Calculated properties

Q: What does PET-MAD-S 1.6 (machine-learned potential) give for Ge2SSe in Pmn21 (remark: doubtful: it includes the strain energy of another functional's geometry)?
A: The ΔH<sub>f</sub> is -0.21 eV per atom.

Q: What does DFT-r2SCAN give for orthorhombic HfNb<sub>3</sub>N<sub>4</sub> in Pmm2?
A: The ρ is 9.815 g/cm^3 and the nearest-neighbor distance averaged over all atoms is 2.211 Å.

Q: What does WC give for monoclinic Ge<sub>2</sub>N<sub>2</sub>O in Cc (under uniaxial strain of -0.5% in the [010] direction)?
A: The direction-averaged hole mass m<sub>h</sub> (harmonic mean) is 1.984 m_e.

Task: estimate the MACE-MPA-0 (machine-learned potential) result for tetragonal HfGeSi<sub>4</sub>N<sub>8</sub> in I-4.
Answer: volume 11.0 Å^3/atom

Task: estimate the DFT-PBEsol result for tetragonal RuNiAl<sub>2</sub> in P4/mmm (+1.5% equibiaxial strain in (001)).
Answer: volume 12.8 Å^3/atom

Task: estimate the PET-OMAD-S+D3(BJ) (machine-learned potential) result for copper(I) iodide-V (under uniaxial strain of +2% in the [110] direction).
Answer: lowest zone-centre optic mode frequency (negative when imaginary) 18.24 cm⁻¹

Task: estimate the DFT-PBEsol result for orthorhombic MgCoO<sub>2</sub> in Pmn2<sub>1</sub>.
Answer: calculated band gap 0.15 eV

Task: estimate the DFT-r2SCAN result for Pb3ZrTi2O9 in Pmm2 (+1.6% biaxial strain in the (001) plane).
Answer: calculated lowest direct band-gap energy E<sub>dir</sub> 2.707 eV

Q: What does DFT-PBE give for hexagonal LaRu<sub>3</sub>Si<sub>2</sub> in P6/mmm?
A: The volume is 17.0 Å^3/atom.
In experiments on LaRu3Si2 (P63/m), the volume is 16.55 Å³/atom (diffraction).

Q: What does DFT-PBE give for B2 CoFe?
A: The near-Fermi-level density of states (DOS, window half-width ≈ 0.2 eV) is 0.819 states/eV per atom, the Fermi-surface average of v<sub>F</sub> is 3.587 10⁵ m/s, the electron spin polarization in an energy window around E<sub>F</sub> is -68.54 % and the largest local spin magnetic moment μ<sub>spin</sub> is 2.621 Bohr magnetons.
Experiment gives it an ordered moment of 2.9 μB (for Fe).

Task: estimate the PET-OMat-S (machine-learned potential) result for rhombohedral CuAgBr<sub>2</sub> in R3m.
Answer: volume 26.8 Å^3/atom

Q: What does DFT-PBEsol give for MoSi2-type Au<sub>2</sub>Al?
A: The volume is 16.1 Å^3/atom.